crystal, space group, functional, result, observed
Rb2B10O14(OH)4·H2O, No. 2, r2SCAN, V/N 10.8 Å3/atom, volume 10.92 Å³/atom (diffraction)
HfZnAs2, No. 122, HSE06, calculated Eg^dir 2.04 eV; calculated SOC-corrected band gap 1.52 eV; ρ_calc 6.38 g/cm³; energy relative to competing phases 278 meV/atom, -
Ba3Cr2O8, No. 5, r2SCAN+U, magnetic moment per atom 0.15 μB/atom, -
In8AlAs9, I-4m2, "the study of doping limits (r2SCAN+rVV10, against HSE06's band edges)", p-type doping limit above the VBM -0.44 eV; n-type doping limit below the CBM -1.02 eV, -